Computed values

Compound  Symmetry  Case  Functional  Remark  Result  experiment
Sc₂CrNi₉  P4/mmm, #123  -  PET-OMat-S (machine-learned potential)  -  lowest optical phonon at the zone centre (negative if imaginary) 93.33 cm⁻¹  -
Sc4RhPd2Ga  R-3m  -  MACE-MPA-0 (machine-learned potential)  without LO-TO splitting  highest zone-center phonon frequency 214 cm⁻¹  -
NbI₅  P-1, #2  external pressure of 6 GPa  mTASK  -  calculated smallest direct gap 0.764 eV  -
NiO  Fm-3m  +1.6% biaxial strain in the (001) plane, other dimensions held  DFT (PBEsol)  not the ground state; doubtful  lowest optical phonon at the zone centre (negative if imaginary) 267.9 cm⁻¹  -
Mg₂V₂O₇  C2/m, #12  -  DFT (PBEsol)  -  volume 12.0 Å³ per atom  Mg2V2O7 (P-1): volume = 12.13 Å³/atom (diffraction)
Ga₃Al₅N₈  P1, #1  P1 atomic arrangement with 50% mixed pairs  DFT (PBEsol)  -  calculated smallest direct gap 3.250 eV  -
Ti₂BAs  Cmcm, #63  -  DFT (PBEsol)  -  bulk modulus 134 GPa  -
icosahedral boron arsenide (B₆As)  -  -  DFT (PBEsol)  -  volume 9.2 Å³ per atom  -